chalcopyrite LiInSe2 [I-42d] / PBEsol / a-axis lattice constant 5.950 Å / lattice constant c 11.68 Å / calculated density 4.493 g/cc / mean nearest-neighbour (NN) spacing 2.545 Å / shortest interatomic distance 2.529 Å; vs observed: a = 5.807, c = 11.81 Å (powder); LiInSe2 (orthorhombic, Pna21): density = 4.47 g/cm³
layered LiCoO2, P_O, 1 of 14 replaced / PBE / a-axis lattice constant 2.902 Å / lattice constant c 14.28 Å / average bond length at the dopant site (6 nearest neighbors) 2.233 Å / atomic volume change ΔΩ/Ω_0 5.764 %
CsMo3Se3 [P6_3/m], P_Se, 1 of 12 replaced / PBEsol / a-axis lattice constant 9.483 Å / lattice constant c 4.469 Å / average bond length at the dopant site (4 nearest neighbors) 2.517 Å / atomic volume change ΔΩ/Ω_0 -0.380 %
HgTe [F-43m], Bi substituting for Te, 12.5% Bi / PBE / a-axis lattice constant 6.677 Å / average bond length at the dopant site (4 nearest neighbors) 2.867 Å / atomic volume change ΔΩ/Ω_0 0.887 %
Sc2AlN3 [Immm] / PBEsol / a-axis lattice constant 3.060 Å / lattice constant b 4.411 Å / lattice constant c 9.149 Å / calculated density 4.274 g/cc / mean nearest-neighbour (NN) spacing 2.127 Å / shortest interatomic distance 2.095 Å
HfTiN2 [P4/mmm] / PBEsol / a-axis lattice constant 3.093 Å / lattice constant c 4.367 Å
SnSiGe2 [P3m1], Ta_Sn (site 3 of 3), 1 of 9 replaced / PBEsol / a-axis lattice constant 4.098 Å / lattice constant c 20.37 Å / average bond length at the dopant site (4 nearest neighbors) 2.491 Å / atomic volume change ΔΩ/Ω_0 -0.690 %
SnC [P3m1] / PBEsol / a-axis lattice constant 3.539 Å / lattice constant c 9.010 Å
sulvanite-type Cu3TaS4 / PBEsol / a-axis lattice constant 5.448 Å; vs observed: a = 5.504 Å (powder)
CsCl [Cmmm], S substituting for Cl, under -3% of biaxial strain in the (110) plane, 25% S / LDA / a-axis lattice constant 5.453 Å / lattice constant b 5.748 Å / lattice constant c 3.856 Å / average bond length at the dopant site (14 nearest neighbors) 3.626 Å / atomic volume change ΔΩ/Ω_0 0.128 %
CsFeSe2 [Immm] / PBE / a-axis lattice constant 5.620 Å / lattice constant b 7.359 Å / lattice constant c 12.79 Å
PtTe [R-3m], Ga_Pt, 1 of 14 replaced / PBEsol / a-axis lattice constant 3.972 Å / lattice constant c 19.77 Å / average bond length at the dopant site (6 nearest neighbors) 2.703 Å / atomic volume change ΔΩ/Ω_0 0.067 %
Cd2PCl [R3m] / r2SCAN / a-axis lattice constant 4.320 Å / lattice constant c 20.80 Å / calculated density 4.317 g/cc / mean nearest-neighbour (NN) spacing 2.537 Å / shortest interatomic distance 2.442 Å
GaAlPSb [R3m], Mg substituting for Al, 1 in 7 / PBE / a-axis lattice constant 4.117 Å / lattice constant c 20.63 Å / average bond length at the dopant site (4 nearest neighbors) 2.643 Å / atomic volume change ΔΩ/Ω_0 0.554 %
Ta3SnS6 [P6_3/mcm] / PBEsol / a-axis lattice constant 5.729 Å / lattice constant c 14.49 Å
Sc3B5As8 [Pm] / PBEsol / a-axis lattice constant 5.648 Å / lattice constant b 3.335 Å / lattice constant c 14.11 Å
Ni2TlS2 [I4/mmm] / PBEsol / a-axis lattice constant 3.714 Å / lattice constant c 12.56 Å; vs observed: a = 3.792, c = 12.77 Å (diffraction)
Hf2Ti3N5 [Immm] / r2SCAN / a-axis lattice constant 3.090 Å / lattice constant b 4.372 Å / lattice constant c 15.41 Å
FeSi-type RhSn / PBEsol / a-axis lattice constant 5.127 Å / calculated density 10.92 g/cc / mean nearest-neighbour (NN) spacing 2.685 Å / shortest interatomic distance 2.685 Å; vs observed: a = 5.13 Å (FeSi type)
MgHg2 [I4/mmm] / PBE / a-axis lattice constant 3.910 Å / lattice constant c 8.955 Å / calculated density 10.32 g/cc / mean nearest-neighbour (NN) spacing 2.985 Å / shortest interatomic distance 2.985 Å; vs observed: a = 3.838, c = 8.799 Å (MoSi2 type)
Ba2GaTaO6 [Fm-3m], La_Ba, 1 of 8 replaced / r2SCAN / a-axis lattice constant 8.053 Å / average bond length at the dopant site (12 nearest neighbors) 2.772 Å / atomic volume change ΔΩ/Ω_0 -0.655 %
AlIn3N4 [P-43m], Zn_Al, 1 of 4 replaced / r2SCAN / a-axis lattice constant 4.854 Å / average bond length at the dopant site (4 nearest neighbors) 2.053 Å / atomic volume change ΔΩ/Ω_0 1.079 %
FePtNi2 [Cmmm], Pd substituting for Ni, 6.25% Pd / PBEsol / a-axis lattice constant 5.138 Å / lattice constant b 7.202 Å / lattice constant c 2.629 Å / average bond length at the dopant site (12 nearest neighbors) 2.625 Å / atomic volume change ΔΩ/Ω_0 1.250 %
Sn2GeSTe2 [P3m1], Bi_Ge, 1 of 4 replaced / PBE / a-axis lattice constant 4.317 Å / lattice constant c 11.05 Å / average bond length at the dopant site (6 nearest neighbors) 3.064 Å / atomic volume change ΔΩ/Ω_0 2.401 %
SnGe5Si2 [P3m1] / PBEsol / a-axis lattice constant 4.027 Å / lattice constant c 13.30 Å
ZnTe [F-43m], Ag_Zn, 1 of 16 replaced / r2SCAN / a-axis lattice constant 6.123 Å / average bond length at the dopant site (4 nearest neighbors) 2.735 Å / atomic volume change ΔΩ/Ω_0 0.422 %
YScInN3 [Imm2], Hg_In, doped at 1 in 5, biaxially strained by -1% in the (100) plane / PBE / a-axis lattice constant 3.311 Å / lattice constant b 3.383 Å / lattice constant c 14.03 Å / average bond length at the dopant site (6 nearest neighbors) 2.484 Å / atomic volume change ΔΩ/Ω_0 0.587 %
W2MoO9 [Cmmm] / PBEsol / a-axis lattice constant 7.407 Å / lattice constant b 12.80 Å / lattice constant c 3.803 Å / calculated density 5.598 g/cc / mean nearest-neighbour (NN) spacing 1.901 Å / mean nearest-neighbour (NN) distance of oxygen for a coordination number of 2 1.903 Å
SiGe [I-4m2] / r2SCAN / a-axis lattice constant 3.925 Å / lattice constant c 16.64 Å
Zn3CdSe4 [P-43m] / PBE / a-axis lattice constant 5.856 Å
Al2PAs [R3m], Sn_As, Sn doping level: 25% / r2SCAN / a-axis lattice constant 3.956 Å / lattice constant c 19.84 Å / average bond length at the dopant site (4 nearest neighbors) 2.572 Å / atomic volume change ΔΩ/Ω_0 3.587 %
NbSiC2 [P3m1], P_C (next to 3 Si), 1 of 16 replaced / PBE / a-axis lattice constant 3.241 Å / lattice constant c 11.21 Å / average bond length at the dopant site (3 nearest neighbors) 2.219 Å / atomic volume change ΔΩ/Ω_0 3.081 %